Calculated properties

SnHfPb2O6 in Pmm2, orthorhombic, +3.6% isotropic strain within the (001) plane | CHGNet 0.3.0 (machine-learned potential) | V/N: 15 Å³ per atom
Al2Te3 in R3, rhombohedral | PET-OMat-S (machine-learned potential) | V/N: 33 Å³ per atom
Al2GaSb3 in P-3m1, trigonal | PET-OMat-S (machine-learned potential) | V/N: 24 Å³ per atom
Cd3Hg3Be5ZnS12 in P31m, -1.5% biaxial strain in the (0001) plane | PBE | V/N: 20 Å³ per atom
2H-InCuO2, -2.4% isotropic strain within the (0001) plane | PBEsol | V/N: 13 Å³ per atom; vs measured: unstrained InCuO2 (R-3m): volume = 13.60 Å³/atom (diffraction)
Zn2SrN2 in P2/m, monoclinic, -0.8% strain applied along the [100] axis | rev-vdW-DF2 | V/N: 15 Å³ per atom
Mn3AuZn4 in Cmmm | PBEsol | V/N: 13 Å³ per atom
A15 V3Pb in Pm-3n, +0.8% uniaxial strain along [111] | PBE | V/N: 16 Å³ per atom; vs measured: unstrained V3Pb (Pm-3n): volume = 15.04 Å³/atom (diffraction)
PbI2 in P4_2/mnm, tetragonal | PET-OMAD-S (machine-learned potential) | V/N: 45 Å³ per atom; vs measured: PbI2 (R-3m): volume = 41.84 Å³/atom (diffraction)
Al2GaN3 in P3m1, trigonal, P3m1 site ordering, fraction of unlike pairs = 17% | PBEsol | V/N: 11 Å³ per atom
ZrCdCSe in P3m1, trigonal, +2% strain applied along the [0001] axis | r²SCAN | V/N: 23 Å³ per atom
Sc2AlLaO6 in R32, rhombohedral | MACE-MPA-0 (machine-learned potential) | V/N: 13 Å³ per atom
MgCl2 in P4_2/mnm, tetragonal, -1% isotropic strain within the (001) plane | MACE-MPA-0 (machine-learned potential) | V/N: 22 Å³ per atom; vs measured: unstrained MgCl2 (P-3m1): volume = 22.68 Å³/atom (diffraction)
In4Cu in I4/mmm, tetragonal, +3% strain applied along the [100] axis | PBE | V/N: 24 Å³ per atom
PbLi3 in Fm-3m, cubic | r²SCAN | V/N: 19 Å³ per atom; vs measured: volume = 18.69 Å³/atom (diffraction)
Sc3InAl2N6 in Cm, -0.75% biaxial strain in the (001) plane | PBEsol | V/N: 10 Å³ per atom
Cs3As in P63/mmc | PBE (remark: doubtful: it relaxed to a cell whose proportions differ from the given one's by over 8%) | V/N: 54 Å³ per atom; vs measured: Cs3As (P63cm): volume = 46.77 Å³/atom (293 K, diffraction)
FeLiP2O7 in P2_1, monoclinic, -1% strain applied along the [001] axis | PBE (remark: not the ground state) | V/N: 12 Å³ per atom; vs measured: unstrained FeLiP2O7 (P21): volume = 11.60 Å³/atom (diffraction)
Ba3SrBi2O9 in P-3m1 | SevenNet-0 (machine-learned potential) | V/N: 18 Å³ per atom
ordered Hf0.2Ti0.8N in I4/m, tetragonal | PET-OMat-S (machine-learned potential) | V/N: 10 Å³ per atom
TcW3 in Pm-3n, cubic | PBE | V/N: 16 Å³ per atom
InSb in Pmmn | PBE | V/N: 28 Å³ per atom; vs measured: InSb (F-43m): volume = 33.98 Å³/atom (diffraction)
AuSbAsCl in P3m1, trigonal, P = 4 GPa | PBE+D3(BJ) | V/N: 21 Å³ per atom
CdMoTa2 in Fm-3m, cubic | PBEsol | V/N: 17 Å³ per atom